Calculated properties

DFT-PBEsol run on CdB2GeO6 (R-3) (remark: without LO-TO splitting) finished: highest zone-center phonon frequency = 1226 cm⁻¹
DFT-r2SCAN run on WPd3 (P63/mmc) (remark: without LO-TO splitting) finished: highest zone-center phonon frequency = 238 cm⁻¹
rVV10 run on IBr3 (P-1), at 1 GPa (remark: without LO-TO splitting) finished: highest zone-center phonon frequency = 204 cm⁻¹
PET-MAD-S 1.6 (machine-learned potential) run on AlTlSb2 (I-42d) (remark: without LO-TO splitting) finished: highest zone-center phonon frequency = 307 cm⁻¹
optB88-vdW run on 211 MAX phase V2AlC (remark: without LO-TO splitting) finished: highest zone-center phonon frequency = 689 cm⁻¹
DFT-PBEsol run on η-AuSn4 (Ccce) (remark: without LO-TO splitting) finished: highest zone-center phonon frequency = 140 cm⁻¹
DFT-HSE06 run on BaAg2Se2 (P-3m1) (remark: without LO-TO splitting) finished: highest zone-center phonon frequency = 157 cm⁻¹
DFT-PBEsol run on Cu2In (Cmcm), at a pressure of 8 GPa (remark: without LO-TO splitting) finished: highest zone-center phonon frequency = 241 cm⁻¹
PET-OMAD-S (machine-learned potential) run on PbSnSSe (Pmm2) (remark: without LO-TO splitting) finished: highest zone-center phonon frequency = 144 cm⁻¹
DFT-r2SCAN run on NbRh (P2/m), at 3 GPa (remark: without LO-TO splitting) finished: highest zone-center phonon frequency = 213 cm⁻¹
optB88-vdW run on Rb2LiRhF6 (Fm-3m) (remark: without LO-TO splitting) finished: highest zone-center phonon frequency = 515 cm⁻¹
DFT-HSE06 run on arsenopyrite-type FeAsTe, uniaxially strained by -1% along [010] (remark: without LO-TO splitting) finished: highest zone-center phonon frequency = 352 cm⁻¹
MACE-MPA-0 (machine-learned potential) run on V5Ge (Cmmm), at a pressure of 10 GPa (remark: without LO-TO splitting) finished: highest zone-center phonon frequency = 281 cm⁻¹
DFT-PBEsol run on ZnSe, uniaxially strained by +1% along [110] (remark: without LO-TO splitting) finished: highest zone-center phonon frequency = 210 cm⁻¹ [measured: unstrained ZnSe (zinc blende, F-43m): highest zone-centre phonon 205 cm⁻¹ (powder, 300 K, Raman scattering)]
DFT-r2SCAN run on Y2CuAl (Fm-3m) (remark: without LO-TO splitting) finished: highest zone-center phonon frequency = 252 cm⁻¹
DFT-HSE06 run on Mg2Zn3S3Te2 (R3m), uniaxially strained by -1% along [1-100] (remark: without LO-TO splitting) finished: highest zone-center phonon frequency = 367 cm⁻¹
DFT-r2SCAN run on reidite (ZrSiO4), (001) in-plane biaxial strain of +2.4% (remark: without LO-TO splitting) finished: highest zone-center phonon frequency = 845 cm⁻¹ [measured: unstrained ZrSiO4 (I41/a): highest zone-centre phonon 887 cm⁻¹ (298 K, Raman)]
DFT-HSE06 run on YLiGa (P63/mmc), at a pressure of 4 GPa (remark: without LO-TO splitting) finished: highest zone-center phonon frequency = 442 cm⁻¹
DFT-r2SCAN run on RuGa2 (Fddd), +2% biaxial strain in the (100) plane (remark: without LO-TO splitting) finished: highest zone-center phonon frequency = 273 cm⁻¹
DFT-PBEsol run on ScSn2NbO6 (Amm2) (remark: without LO-TO splitting) finished: highest zone-center phonon frequency = 730 cm⁻¹
DFT-r2SCAN run on Sr2ZnPAs (Cmc21) (remark: without LO-TO splitting) finished: highest zone-center phonon frequency = 261 cm⁻¹
DFT-PBEsol run on ordered Sn0.9Si0.1 (R3m), (0001)-plane biaxial strain: +3%, cell clamped out of plane (remark: without LO-TO splitting) finished: highest zone-center phonon frequency = 294 cm⁻¹
SevenNet-l3i5 (machine-learned potential) run on LaNiAs (P63/mmc) (remark: without LO-TO splitting) finished: highest zone-center phonon frequency = 191 cm⁻¹
DFT-r2SCAN run on K4Cu4SeS3 (Imm2), (010) in-plane biaxial strain of +2.4% (remark: without LO-TO splitting) finished: highest zone-center phonon frequency = 278 cm⁻¹